{"compound": "Zn2Ni3SnO8", "space_group": "C2/m", "system": "(11-1) surface, slab: large", "method": "r²SCAN", "r2SCAN-calculated hydrogen adsorption energy ΔE_H [eV]": -1.56, "r2SCAN-calculated sulfur adsorption energy ΔE_S [eV]": 0.10, "hydrogen adsorption energy minus sulfur adsorption energy with the r2SCAN meta-GGA functional [eV]": -1.67}
{"compound": "Sc3Zr5N8", "space_group": "#166", "method": "r²SCAN", "G [GPa]": 174, "elastic modulus [GPa]": 421}
{"compound": "(401)-oriented TlAs surface", "space_group": "#12", "method": "RPBE", "work function Φ [eV]": 3.29}
{"compound": "Ta5S2", "space_group": "#139", "method": "r2SCAN+rVV10", "mass per unit volume [g/cc]": 13.54, "energy above the convex hull of competing phases [meV atom⁻¹]": 36, "atomisation energy per atom [eV per atom]": 7.44, "density of states at the Fermi energy [per eV per atom]": 0.40}
{"compound": "Ni4Pt5", "space_group": "C2/m", "system": "(11-2) surface", "method": "r2SCAN+rVV10", "surface energy per unit area [J/m²]": 2.24}
{"compound": "Fe13Zn3", "space_group": "#38", "method": "r²SCAN", "G [GPa]": 53, "elastic modulus [GPa]": 143}
{"compound": "corundum-type Mg4Nb2O9", "method": "r²SCAN", "self-trapped electron level depth [eV]": 1.69, "energy gain on self-trapping of an excess electron [eV]": 0.58, "depth of the self-trapped electron level on Nb [eV]": 1.69}
{"compound": "Ge2Sb2Se5", "space_group": "#164", "method": "HSE06+D3", "calculated direct gap E_g^dir [eV]": 0.20, "bandgap calculated with spin–orbit coupling (SOC) [eV]": 0.11, "mass per unit volume [g/cc]": 6.13, "energy above the convex hull of competing phases [meV atom⁻¹]": 34}
{"compound": "AlZr31N32", "space_group": "#221", "method": "r²SCAN", "G [GPa]": 159, "elastic modulus [GPa]": 397}
{"compound": "SrCaMg(BO3)2", "space_group": "#8", "method": "HSE", "mean atomic volume [Å3/atom]": 10.9}
{"compound": "BaYb2O4", "space_group": "#62", "method": "r²SCAN", "remark": "the magnetic order is undecided", "magnetic moment [Bohr magnetons per atom]": 0.29}
{"compound": "(111)-oriented Ca6PtAg5 surface", "space_group": "#65", "method": "r²SCAN", "remark": "perhaps lowered by a distortion", "surface energy per unit area [J/m²]": 0.66}
{"compound": "GaSn2As", "space_group": "#122", "method": "r2SCAN+rVV10", "formation energy from the elements [eV per atom]": -0.07}
{"compound": "GaAl(PO4)2", "space_group": "C2", "method": "r²SCAN", "mass per unit volume [g/cc]": 2.80, "energy above the convex hull of competing phases [meV atom⁻¹]": 8, "atomisation energy per atom [eV per atom]": 5.55}
{"compound": "Ba2InO3F", "space_group": "#129", "method": "r2SCAN+rVV10", "mass per unit volume [g/cc]": 6.32, "energy above the convex hull of competing phases [meV atom⁻¹]": -24, "atomisation energy per atom [eV per atom]": 5.24}
{"compound": "Mn3FeP4", "space_group": "Pm", "method": "r²SCAN", "mass per unit volume [g/cc]": 5.93, "energy above the convex hull of competing phases [meV atom⁻¹]": 4, "atomisation energy per atom [eV per atom]": 4.01, "density of states at the Fermi energy [per eV per atom]": 0.36}
{"compound": "(111)-oriented MgTi3 surface", "space_group": "#221", "method": "r²SCAN", "surface energy per unit area [J/m²]": 1.65}
{"compound": "(110)-oriented Si2Te surface", "space_group": "#121", "method": "r2SCAN+rVV10", "work function Φ [eV]": 4.48}
{"compound": "VSi15(CN2)8N16", "space_group": "P1", "method": "HSE", "calculated energy gap [eV]": 2.70}
{"compound": "CaNb2O6", "space_group": "#12", "method": "r²SCAN", "formation energy from the elements [eV per atom]": -3.11, "observed": "CaNb2O6 (Pbcn): formation enthalpy -2664 kJ/mol (powder, 298.15 K)"}
{"compound": "Sc5PS4", "space_group": "#71", "method": "r2SCAN+rVV10", "remark": "99% if the elements aren't told apart", "Wulff area fraction of the main facet family [%]": 65}
{"compound": "(20-1)-oriented YCu2Te3 surface", "space_group": "#12", "method": "r2SCAN+rVV10", "surface energy per unit area [J/m²]": 0.35}
{"compound": "Gd3YO6", "space_group": "#148", "system": "ion: H, by: interstitial, directions: 3", "method": "a learned potential (on structures that it relaxed and DFT didn't)", "MLFF-predicted migration energy E_m for 3D diffusion of H_i [eV]": 0.73}
{"compound": "YRh3P2", "space_group": "#12", "method": "r²SCAN", "formation energy from the elements [eV per atom]": -1.16}